* fcc La: CHGNet 0.3.0 (machine-learned potential) V/N 37.7 Å³ per atom; vs experimental value: volume = 37.13 Å³/atom (diffraction)
* hexagonal ordered W₀.₂₅Mo₀.₇₅N in No. 187, +3% biaxial strain in the (0001) plane: MACE-MPA-0 (machine-learned potential) V/N 10.4 Å³ per atom